WC gives GeNa2O3 (Cmc2_1) ((001)-plane biaxial strain: +1.5%) a calculated bandgap of 3.07 eV.

LDA predicts that V2WGe6 (C222) has a formation energy of -0.18 eV per atom.

In experiments on unstrained Na2CuF4 (P21/c), the volume is 12.26 Å³/atom (diffraction). SevenNet-l3i5 (machine-learned potential) predicts that Na2CuF4 (P21/c) (+2% uniaxial strain along [010]) has a volume of 12.9 Å^3/atom.

In the lab, O2Si (P42/mnm) shows an optical gap of 8.75 eV (single crystal, 290 K, optical absorption threshold). PBE0@PBE gives stishovite (O2Si) (P4_2/mnm) a calculated smallest valence-to-conduction band gap at the same k-point of 7.913 eV.

PBE+D3(BJ) gives Mo4S3Se4Te (Pm) a volume of 19.3 Å^3/atom.

LDA predicts that an atomically thin sheet of BiS3Sb (+6% equibiaxial in-plane strain) has a calculated smallest valence-to-conduction band gap at the same k-point of 0.936 eV.

PBE gives Ba2O6TiZr (Fm-3m) an electron band mass of 0.61 m₀.

WC gives Al7P3As2Sb2 (R3m) (-3% biaxial strain in the (0001) plane) an energy relative to the unstrained structure of 21.19 meV per atom and an average in-plane normal stress (+ tensile, − compressive) of -4.691 GPa.

PBEsol gives HgPbZn2 (F-43m) a formation energy of 0.24 eV per atom.

PET-OMAD-S (machine-learned potential) gives Al2B3N5 (C2) ((001)-plane biaxial strain: -3%) an energy relative to the unstrained structure of 25.45 meV per atom and an average in-plane normal stress (+ tensile, − compressive) of -18.48 GPa.

SevenNet-l3i5 (machine-learned potential) predicts that Cu2HgO4Si (P-3m1) has a volume of 12.5 Å^3/atom.

PBE gives Ga2AlP3 (Imm2) a G_VRH of 49.79 GPa and a Young's modulus (Voigt–Reuss–Hill average) of 123.3 GPa.

PBEsol gives CuNi (Pm-3m) a volume of 10.8 Å^3/atom.

PBE gives an atomically thin sheet of GeS2Sn a calculated smallest valence-to-conduction band gap at the same k-point of 1.438 eV.

PBEsol predicts that N5NbTi4 (R-3m) (ε_[0001] = +1.6%, uniaxial) has a mean lateral strain ε_lat of -0.464 %.

When N4Si3 (γ, spinel, Fd-3m) at ambient pressure is measured, the band gap is 5.05 eV. PBE0@PBE gives willemite-II N4Si3 (at p = 2 GPa) a calculated smallest valence-to-conduction band gap at the same k-point of 6.465 eV.